Simulation summary

According to SG4, orthorhombic HfTa2C [Cmmm] (remark: without LO-TO splitting) has a highest phonon wavenumber at q = 0 (without LO–TO splitting) of 767 cm⁻¹.

According to PET-OMat-S (machine-learned potential), GdMnRuSn2 [I-4m2] (remark: without LO-TO splitting) has a highest phonon wavenumber at q = 0 (without LO–TO splitting) of 225 cm⁻¹.

According to PET-OMat-S (machine-learned potential), tetragonal Tm2PdPtBi2 [P-4m2] (remark: without LO-TO splitting) has a highest phonon wavenumber at q = 0 (without LO–TO splitting) of 139 cm⁻¹.

At the SevenNet-l3i5 (machine-learned potential) level, trigonal Co6NiGe2Si2 [P3m1] (remark: without LO-TO splitting) shows a highest phonon wavenumber at q = 0 (without LO–TO splitting) of 385 cm⁻¹.

At the PBEsol level, rhombohedral CdBe2S2Se [R3m] (remark: without LO-TO splitting) shows a highest phonon wavenumber at q = 0 (without LO–TO splitting) of 599 cm⁻¹.

In experiments on CS2 (Cmce), the highest zone-centre phonon is 1530 cm⁻¹ (ATR infrared). According to HSE06+D3, tetragonal carbon disulfide (CS2) [P42/mnm] (remark: without LO-TO splitting) has a highest phonon wavenumber at q = 0 (without LO–TO splitting) of 1553 cm⁻¹.

At the PBEsol level, orthorhombic NbCr5 [Cmmm] (remark: without LO-TO splitting) shows a highest phonon wavenumber at q = 0 (without LO–TO splitting) of 339 cm⁻¹.

At the SevenNet-0+D3(BJ) (machine-learned potential) level, CdMnSe2 [R3m] (remark: not the ground state; without LO-TO splitting) shows a highest phonon wavenumber at q = 0 (without LO–TO splitting) of 220 cm⁻¹.

At the PBEsol level, CaLaPd2Si4 [Amm2] (remark: without LO-TO splitting) shows a highest phonon wavenumber at q = 0 (without LO–TO splitting) of 380 cm⁻¹.

According to PBEsol, orthorhombic ScZrNO2 [Imma] (remark: without LO-TO splitting) has a highest phonon wavenumber at q = 0 (without LO–TO splitting) of 753 cm⁻¹.

According to MACE-MPA-0 (machine-learned potential), orthorhombic Ti3In5 [Cmmm] (remark: without LO-TO splitting) has a highest phonon wavenumber at q = 0 (without LO–TO splitting) of 186 cm⁻¹.

At the PET-OMat-S+D3(BJ) (machine-learned potential) level, CIAs [Pmmn] (remark: without LO-TO splitting) shows a highest phonon wavenumber at q = 0 (without LO–TO splitting) of 1228 cm⁻¹.